orthorhombic ordered MoSe0.5Te1.5 (Imm2, #44) (+1% biaxial strain in the (010) plane) was studied in LDA, where its mean atomic volume equals 23.7 A^3/atom.
Within SevenNet-0+D3(BJ) (machine-learned potential), monoclinic ordered CsCuCl1.5Br1.5 (Cm, #8) is found to have a mean atomic volume of 27.7 A^3/atom.
Within r2SCAN, cubic PbZr3O4F6 (Fm-3m, #225) (at 8 GPa) is found to have a mean atomic volume of 11.2 A^3/atom.
orthorhombic InB3N4 (Pmm2, #25) was studied in PBE+D3(BJ), where its mean atomic volume equals 11.2 A^3/atom.
Within r2SCAN, orthorhombic InNa3O2 (Pmmm, #47) is found to have a mean atomic volume of 17.0 A^3/atom.
tetragonal Hg2ZnTe3 (I-4m2, #119) was studied in PET-MAD-S 1.6 (machine-learned potential), where its mean atomic volume equals 33.0 A^3/atom.
Mg2Fe21Ge6 (Fm-3m) was studied in PBE, where its mean atomic volume equals 13.7 A^3/atom.
trigonal VTa2C3 (P-3m1, #164) was studied in r2SCAN, where its mean atomic volume equals 10.5 A^3/atom.
cubic GdLaPd4 (F-43m, #216) (-1% biaxial strain in the (001) plane) was studied in PBEsol, where its mean atomic volume equals 18.7 A^3/atom.
Within PBE, BaSrRu2O6 (Amm2) (+0.75% biaxial strain in the (100) plane) is found to have a mean atomic volume of 13.1 A^3/atom.
Within SevenNet-l3i5 (machine-learned potential), rhombohedral Ag2BiPO6 (R3, #146) (+2.4% uniaxial strain along [0001]) is found to have a mean atomic volume of 13.5 A^3/atom.
tetragonal ZrSiC2 (P4/mmm, #123) was studied in r2SCAN, where its mean atomic volume equals 11.4 A^3/atom.
Within PET-OMat-S (machine-learned potential), tetragonal CoAu3AgCd3 (P4mm, #99) (-2.4% uniaxial strain along [001]) is found to have a mean atomic volume of 18.1 A^3/atom.
Within MACE-MPA-0 (machine-learned potential), AuAlTeSe (P4/nmm) is found to have a mean atomic volume of 23.7 A^3/atom.
rhombohedral ordered Ga0.8Al0.2P (R3m, #160) was studied in PET-MAD-S 1.6 (machine-learned potential), where its mean atomic volume equals 20.3 A^3/atom.
Experiment gives Ga (Cmce) a volume of 19.59 Å³/atom (diffraction). orthorhombic Ga (gallium) (Cmce, #64) was studied in PBE+rVV10L, where its mean atomic volume equals 19.8 A^3/atom.